According to DFT-PBEsol, the tantalum vanadium titanium carbide Ta2VTiC2 in P3m1, #156 has a formation energy of -0.58 eV per atom. According to DFT-PBE, the indium gallium phosphide InGa2P3 in I-4m2, #119 has a formation energy of -0.34 eV per atom. According to PET-MAD-S 1.6+D3(BJ) (machine-learned potential), 3C-SiC in F-43m has a formation energy of -0.37 eV per atom. Experiment gives it a formation enthalpy of -66.9 kJ/mol (3C, 300 K). At the PET-OMAD-S (machine-learned potential) level, AuCu3-type YSn3 in Pm-3m, #221 shows a formation energy of -0.52 eV per atom. As measured, YSn3 (Pm-3m) has a formation enthalpy of -209.2 kJ/mol (calorimetry). According to PET-OMAD-S (machine-learned potential), strontium monosilicide (SrSi) in Cmcm, #63 has a formation energy of -0.52 eV per atom. In experiments on SrSi (Cmcm), the formation enthalpy is -103.4 kJ/mol (powder, 298 K, Knudsen effusion mass spectrometry and weight loss). At the DFT-PBE level, wurtzite zinc monosulfide in P6_3mc, #186 (started as wurtzite) shows a formation energy of -0.82 eV per atom. Experimentally, ZnS (sphalerite, F-43m) has a formation enthalpy of -206 kJ/mol, or -1.068 eV/atom (298 K). At the DFT-PBEsol level, the yttrium scandium gallium nitride YScGa2N4 in P4mm, #99 shows a formation energy of -1.00 eV per atom. According to DFT-PBEsol, TaWCo6 in P-6m2 has a formation energy of -0.21 eV per atom. At the DFT (r2SCAN) level, the zinc gold germanide Zn2AuGe in F-43m, #216 shows a formation energy of 0.22 eV per atom. According to DFT-PBE, the Mo-Co-Ag compound MoCo2Ag in P4/mmm, #123 has a formation energy of 0.51 eV per atom. According to PET-OMAD-S (machine-learned potential), the W-Ta compound W7Ta in Pm-3, #200 has a formation energy of 0.11 eV per atom. At the DFT (r2SCAN) level, AlTaCN in P3m1, #156 shows a formation energy of -0.64 eV per atom.